Simulation summary

At the r2SCAN meta-GGA level, the V(Si)× defect (site 1 of 2) in GeSi₂N₄ (space group Cc) (supercell of 28 atoms) shows a net spin moment of the cell of 4 μB and a largest spin moment on one atom of 0.533 μB. Experimentally, MoS2 (2H monolayer, P63/mmc) has an ionisation energy of 6.02 eV (monolayer, UPS). At the PBE+D3(BJ) level, a sheet of 3R-MoS2 (space group R3m) (4 layers) (remark: doubtful) shows an ionization energy of 5.06 eV.